Q: What does GGA-PBEsol give for CaWO4 in I41/a (remark: the highest of several in any direction)?
A: The ωLO(q → 0) is 885 cm⁻¹.

Q: What does PBE0 give for Tl4CdI6 in P4/mnc?
A: The calculated energy band gap is 3.52 eV.
Experimentally, it has a band gap of 2.8 eV (direct).

Task: estimate the vdW-DF-cx result for Cu12Sb4S13 in I-43m.
Answer: mean atomic volume 18.5 Å³ per atom
Measurements on it find a volume of 19.00 Å³/atom (295 K, diffraction).

Task: estimate the r2SCAN+D3 result for La3Se4 in I-43d.
Answer: mean atomic volume 26.4 Å³ per atom
Experimentally, La3Se4 (I-43d) has a volume of 26.56 Å³/atom (diffraction).

Task: estimate the r2SCAN0 result for 1:2 ordered perovskite barium magnesium tantalum oxide.
Answer: E_f -3.34 eV/atom

Task: estimate the r2SCAN0 result for alpha-aluminium oxide.
Answer: K0 273 GPa
Experimentally, Al2O3 (R-3c) has a bulk modulus of 254 GPa.

Q: What does HISS give for spinel Tm2CdS4 (geometry optimized with r2SCAN) (remark: 4f levels left out)?
A: The calculated energy band gap is 2.64 eV.
Experimentally, it has a band gap of 2.4 eV (spinel).

Task: estimate the revPBE+D3 result for CaB3O3(OH)5·4H2O in P21/c.
Answer: lattice constant a 8.275 Å, lattice parameter b 12.089 Å, c 10.608 Å and β 114.13 degrees

Task: estimate the MS2 result for calcite-type magnesium carbonate.
Answer: E_f -2.08 eV/atom
As measured, it has a formation enthalpy of -266 kcal/mol, or -2.31 eV/atom (298 K).

Q: What does revPBE+D3 give for RbBiGeS4 in P21/c?
A: The calculated energy band gap is 1.80 eV.
Measurements on RbBiGeS4 (monoclinic) find a band gap of 2.23 eV.

Task: estimate the LAK result for hexagonal MnPtGa in P63/mmc.
Answer: net magnetic moment μ 1.37 μB/atom
In experiments on it, the saturation moment per atom is 1.05 μB (Ni2In type, powder, magnetometry).

Task: estimate the r²SCAN result for AuI (aurous iodide) in P4_2/ncm.
Answer: calculated minimum direct band gap 2.23 eV